Calculated properties

Nb4Mo in #87 (+1% biaxial strain in the (001) plane) was studied in GGA-PBEsol, where its minimum optical phonon frequency ω_min at the Γ point (imaginary modes negative) equals 165.9 cm^-1.
Within LDA, AlBN2 in #31 is found to have a computed band gap Eg of 4.05 eV.
SrTe in P63/mmc (at 6 GPa) was studied in LDA, where its computed band gap Eg equals 1.20 eV. In the lab, SrTe (Fm-3m) at ambient pressure shows a smallest direct gap of 3.6 eV (optical spectroscopy).
Within r2SCAN+rVV10, InBN2 in #115 (-1.5% biaxial strain in the (110) plane) is found to have an energy relative to the unstrained structure of 5.531 meV per atom and a mean in-plane normal stress in the tension-positive convention of -5.904 GPa.